NbTa2 in Fd-3m, cubic; HSE06 (remark: without LO-TO splitting); top optical phonon 269 cm-1
BaSr2AlO in P4/mmm, tetragonal, lattice parameters set to BaSr2InO values; PBEsol; resistivity times mean free path, ρλ (along c) 27.09 10⁻¹⁶ Ω m²
In2AlP3 in P63mc, hexagonal; PBEsol; lowest optical phonon at the zone centre (negative if imaginary) 35.84 cm⁻¹; mean lattice thermal conductivity at 300 K 29.73 W/(m K); lattice thermal conductivity across the c axis at 300 K 33.54 W/(m K); lattice thermal conductivity along the c axis at 300 K 22.10 W/(m K); mean lattice thermal conductivity at 300 K with a single isotope of each element 29.83 W/(m K)
In2Al3P5 in I-4m2, tetragonal; revPBE0; calculated band gap 3.03 eV
AcF2I in P-3m1, trigonal, uniaxial [1-100] strain of -2.4%; HISS; calculated band gap 5.70 eV
PbClI in P3m1, trigonal; rVV10; volume 36.4 Å³/atom
Sr4HfGe3O12 in P-1, triclinic; MACE-MPA-0 (machine-learned potential); volume 12.0 Å³/atom
CuPtSn8 in C222, orthorhombic; HSE06; energy of formation -0.10 eV/atom
Ag3AsO4 in P-43n, cubic; HSE06; volume 14.8 Å³/atom; vs measured: volume 14.31 Å³/atom (diffraction)
NiAgCu2 in I-4m2, tetragonal; MACE-MPA-0 (machine-learned potential); elastic constant C44 66.86 GPa; Poisson's ratio (Hill average) 0.351; longitudinal speed of sound in a polycrystal 4.532 km/s; transverse speed of sound in a polycrystal 2.172 km/s; elastic Debye temperature 307.5 K
TaPdCu in P-6m2; PBEsol; energy of formation -0.19 eV/atom
Pt2S3Se in Pm; optB88-vdW (remark: doubtful: it includes the strain energy of another functional's geometry); energy of formation -0.46 eV/atom
ZrNbRuN3 in P6322, hexagonal; MACE-MPA-0 (machine-learned potential); shear modulus (Hill average) 108.9 GPa; Young's modulus (Hill average) 290.1 GPa; elastic constant C11 452.1 GPa; elastic constant C12 212.7 GPa; elastic constant C13 189.5 GPa; elastic constant C33 507.5 GPa
ZrMoN in P4/nmm, +1% uniaxial strain along [110]; LDA; density of states within about 0.2 eV of the Fermi level 0.431 states/eV per atom
Sr2Cu in Pnnm, orthorhombic; MACE-MPA-0 (machine-learned potential); lowest optical phonon at the zone centre (negative if imaginary) 42.34 cm⁻¹
Mg2Bi2S4IBr in Cm, monoclinic; LDA; hole mass (harmonic mean over directions) 0.738 m_e; energy of mixing from MgBiS2Br and MgBiS2I in the C2/m structure -2.125 meV/atom